{"formula": "MgO3Si", "sg": "C2/m", "xc": "HSE06@PBE", "calculated widest gap near the Fermi level [eV]": 6.576, "calculated gap between filled and empty levels [eV]": 6.576, "expt.": "MgO3Si (enstatite, Pbca): band gap 8.8 eV (300 K, normal-incidence specular reflectance)"}
{"formula": "aluminum indium nitride (Al5InN6)", "sg": "P2/m", "xc": "LAK", "calculated widest gap near the Fermi level [eV]": 4.538, "calculated gap between filled and empty levels [eV]": 4.538}
{"formula": "HfTiZr2O8", "sg": "C222", "case": "Sb substituting for Zr, 1 in 6", "xc": "HSE03", "calculated widest gap near the Fermi level [eV]": 3.461, "calculated gap between filled and empty levels [eV]": 0.645, "net spin moment of the cell [μB]": 1, "largest spin moment on one atom [μB]": 0.189}
{"formula": "sodium palladium carbide (Na2PdC2)", "sg": "P-3m1", "case": "under -2% of biaxial strain in the (0001) plane (on the ordered crystal's own axes)", "xc": "PBE0", "calculated widest gap near the Fermi level [eV]": 2.093, "calculated gap between filled and empty levels [eV]": 2.093, "expt.": "unstrained Na2PdC2 (P-3m1): smallest direct gap 2.09 eV (powder, diffuse reflectance)"}
{"formula": "theta-Al2O3", "case": "Ga_Al center (4-fold site), 1 in 12", "xc": "HSE06@PBE", "calculated widest gap near the Fermi level [eV]": 6.396, "calculated gap between filled and empty levels [eV]": 6.396, "expt.": "undoped Al2O3 (θ, C2/m): band gap 7.4 eV"}
{"formula": "ordered In0.5Ga0.5N", "sg": "P3m1", "case": "Pb_Ga center, 1 in 9", "xc": "revTPSS", "calculated widest gap near the Fermi level [eV]": 0.333, "calculated gap between filled and empty levels [eV]": 0.000, "expt.": "In0.5Ga0.5N (alloy, wurtzite, P63mc): band gap 1.75 eV (film, 295 K, optical absorption)"}
{"formula": "ordered Cd0.4Zn0.6Se0.2Te0.8", "sg": "Cm", "case": "neutral Zn_Te center (site 4 of 4), 30-atom cell", "xc": "r²SCAN+rVV10", "calculated widest gap near the Fermi level [eV]": 0.495, "calculated gap between filled and empty levels [eV]": 0.000}
{"formula": "rock-salt SnSe", "sg": "Fm-3m", "xc": "HSE06", "calculated widest gap near the Fermi level [eV]": 0.272, "calculated gap between filled and empty levels [eV]": 0.272, "expt.": "SnSe (Pnma): band gap 0.9 eV (indirect)"}